Calculated properties

revPBE0 run on In5Ga2AsSb6 in R3m finished: calculated energy band gap = 0.6 eV
MN12-SX run on Na₂PdI₆ in R3̄, No. 148 finished: calculated energy band gap = 1.1 eV
revM06 run on CaAu₂Se₂ in P3̄m1, No. 164 finished: calculated energy band gap = 0.6 eV
WC run on Ca2SnSiP4 in I-4 finished: calculated energy band gap = 1.3 eV
B1WC run on Ag₂GeSTe₂ in Cmc2₁, No. 36, +1.6% uniaxial deformation along [100] finished: calculated energy band gap = 0.7 eV
HSE12+SOC run on LaPdPb₂ in Cmcm, No. 63 finished: calculated energy band gap = 0.0 eV
r²SCAN+D3(BJ) run on Cu2MoCl6 in R-3, +1.5% biaxial strain in the (0001) plane, other dimensions held finished: calculated energy band gap = 0.0 eV
DFT-HSE06 run on ordered In₀.₄Ga₀.₆P in Imm2, No. 44, biaxial ε∥ = +0.8%, (100) plane finished: calculated energy band gap = 1.8 eV [measured: In0.4Ga0.6P (alloy, F-43m): band gap 1.85 eV (approximate, 30-35 nm film made by In ion implantation into GaP(111) and annealing)]
DFT-HSE06 run on KYbBr₃ in Pm3̄m, No. 221, biaxial ε∥ = +1.5%, (111) plane (remark: doubtful: two programs disagree under PBEsol; 4f levels left out) finished: calculated energy band gap = 5.0 eV
DFT-r2SCAN run on IrPt₂Cu₃ in Pmmm, No. 47, cell parameters taken from CoPt₂Cu₃ finished: calculated energy band gap = 0.0 eV
HSE06+D3(BJ) run on HfSn4S8Se2 in C2/m, -3% biaxial strain in the (001) plane finished: calculated energy band gap = 0.9 eV
DFT-r2SCAN run on ordered Ga₀.₆₂₅Al₀.₃₇₅Se₀.₈₇₅S₀.₁₂₅ in P3m1, No. 156 finished: calculated energy band gap = 1.2 eV
DFT-r2SCAN run on CoPtPdNi₅ in P4/mmm, No. 123, +0.5% uniaxial deformation along [110] finished: calculated energy band gap = 0.0 eV
DD-r²SCANH run on C20H16Br2 in P-1 finished: calculated energy band gap = 5.6 eV
GW (G0W0 from r²SCAN) run on ordered AlP₀.₈₇₅As₀.₁₂₅ in Fmm2, No. 42 finished: calculated energy band gap = 2.4 eV
DFT-HSE06 run on TiCu₄Cd in F4̄3m, No. 216, cell parameters taken from ZrCu₄Cd finished: calculated energy band gap = 0.0 eV
DFT-PBEsol run on V₄FeAl₂O in P3̄m1, No. 164 finished: calculated energy band gap = 0.0 eV
DFT-HSE06 run on Al₇N₃P₃As in Imm2, No. 44 finished: calculated energy band gap = 0.9 eV
DFT-HSE06 run on WNi₄Al₃ in I4/mmm, No. 139, cell parameters taken from WRu₄Al₃ finished: calculated energy band gap = 0.0 eV
MS0 run on In₂B₃N₃P₂ in R3m, No. 160 finished: calculated energy band gap = 0.0 eV
DFT-HSE06 run on Ti₂RuNiBi₂ in I4̄2d, No. 122, biaxial ε∥ = +1.6%, (001) plane finished: calculated energy band gap = 0.6 eV
vdW-DF3-opt2 run on BiSbSe₂Te in P3m1, No. 156 finished: calculated energy band gap = 0.5 eV [measured: BiSbSe2Te (alloy, R-3m): band gap 0.16 eV (300 K, onset of infrared transmittance)]
HSE06+D3 run on COS in R3m, No. 160, under biaxial strain of +2% in the (101̄0) plane, other dimensions fixed finished: calculated energy band gap = 6.2 eV
DD-r²SCANH run on C₃BrN in P2₁/m, No. 11 finished: calculated energy band gap = 6.3 eV